First-principles data

| crystal | symmetry | system | method | remark | result | experiment |
|---|---|---|---|---|---|---|
| ZnB12O14(OH)10 | P2_1/c | - | DFT-PBE | - | lattice constant a 11.722 Å; lattice constant c 8.790 Å; cell angle β 101.89 degrees | - |
| BaNiF4 | Cmc2_1 | - | PBE0 | in its own antiferromagnetic order | magnetic moment 0.00 μB per atom | - |
| AlB2-type VB2 | P6/mmm | - | vdW-DF-cx | - | bulk modulus 291 GPa | bulk modulus 286 GPa |
| CuAl2-type FeGe2 | - | - | revPBE | - | formation energy -0.04 eV per atom | - |
| spinel MnV2O4 | - | - | DFT (r2SCAN) | - | bulk modulus 176 GPa | - |
| δ-NbNi3 | - | - | hybrid DFT (HSE06) | - | volume 11.9 Å³ per atom | volume 12.44 Å³/atom (diffraction) |
| Na2Ti3O7 | P21/m | - | revPBE+D3 | - | highest phonon at Γ with LO-TO splitting 941 cm⁻¹ | - |
| orthorhombic YF3 | - | - | hybrid DFT (HSE06) | - | volume 12.4 Å³ per atom | volume 11.96 Å³/atom (diffraction) |
| pyrochlore Y2Ti2O7 | - | - | DFT (LDA) | - | highest phonon at Γ with LO-TO splitting 792 cm⁻¹ | - |
| K3Ta2AsS11 | Cc | - | r2SCAN0 | - | volume 25.4 Å³ per atom | volume 24.22 Å³/atom (100 K, diffraction) |
| LiSn2As2 | R-3m | - | r2SCAN+rVV10 | - | longitudinal speed of sound 3.44 km/s; transverse speed of sound 1.81 km/s; Debye temperature 202 K | - |
| SbSBr | Pnma | - | HSE06+D3 | - | lattice constant a 8.098 Å; lattice constant b 3.897 Å; lattice constant c 9.594 Å | a = 8.178, b = 3.934, c = 9.7 Å (diffraction, on the paper's own axes) |
| epsilon-FeSi | P213 | - | hybrid DFT (HSE06) | - | calculated band gap 0.29 eV | band gap 0.05 eV (B20 (ε)) |
| rock-salt KBr | Fm-3m | - | r2SCAN-L | - | TO phonon at Γ 117 cm⁻¹ | zone-centre TO phonon 114 cm⁻¹ |
| TaPt3 | P21/m | - | HSEsol | - | lattice constant a 4.853 Å; lattice constant b 5.509 Å; lattice constant c 9.235 Å; cell angle β 100.72 degrees | - |
| Mg2Si | Fm-3m | structure from r2SCAN relaxation | HISS | - | calculated band gap 0.72 eV | band gap 0.77 eV (antifluorite, 0 K, indirect) |
| KBO2 | R-3c | - | LAK | - | lattice constant a 12.720 Å; lattice constant c 7.159 Å | a = 12.77, c = 7.35 Å |
| Sr2SnSe5 | P2_12_12 | - | PBE+D3 | - | formation energy -1.23 eV per atom | - |
| cubic RbBH4 | F-43m | - | DFT (r2SCAN) | - | lattice constant a 6.941 Å | - |
| cubic SrF2 | Fm-3m | - | RPBE | - | elastic constant C33 104 GPa; elastic constant C44 23.3 GPa; elastic constant C66 23.3 GPa | C44 31.9 GPa (298 K, ultrasonic pulse superposition) |
| zinc-blende InAs | F-43m | - | B3LYP | - | Debye temperature 249 K | Debye temperature 249 K (bulk value) |
| marcasite FeTe2 | Pnnm | - | optB86b-vdW | - | spin moment of Fe 0.00 μB | - |
| spessartine (Mn3Al2Si3O12) | - | - | RPBE | - | formation energy -2.25 eV per atom | formation enthalpy -5686.9 kJ/mol (spessartine, 298 K) |
| wurtzite CdS | P63mc | - | PBE0 | the highest polar mode's | TO phonon at Γ 231 cm⁻¹ | zone-centre TO phonon 234 cm⁻¹ (wurtzite, A1, Raman spectroscopy) |
| calcite-type MgCO3 | - | - | hybrid DFT (HSE06) | - | lattice constant a 4.634 Å; lattice constant c 15.067 Å | a = 4.635, c = 15.034 Å (calcite type, 300 K, hexagonal setting, energy-dispersive powder XRD) |
| Na3AlF6 | P21/c | - | r2SCANh | - | volume 11.4 Å³ per atom | volume 11.75 Å³/atom (diffraction) |
| chalcopyrite CdSiAs2 | - | - | HSE06+D3 | - | calculated band gap 1.69 eV | band gap 1.6 eV (chalcopyrite, 298 K) |
| ErPt3 | Pm-3m | - | LAK | - | lattice constant a 4.131 Å | a = 4.05 Å (ordered Cu3Au type) |
| CeWO4Cl | Pc | - | DFT-PBE | - | formation energy -2.57 eV per atom | - |
| PbFeO(BO3) | Pnma | - | r2SCAN0 | - | bulk modulus 80 GPa | - |
| InVO4 | Cmcm | structure from r2SCAN relaxation | r2SCANh | - | calculated least direct gap 4.46 eV | - |
| scheelite SrWO4 | I4_1/a | - | DFT (r2SCAN) | the highest of several in any direction | LO phonon at Γ 905 cm⁻¹ | - |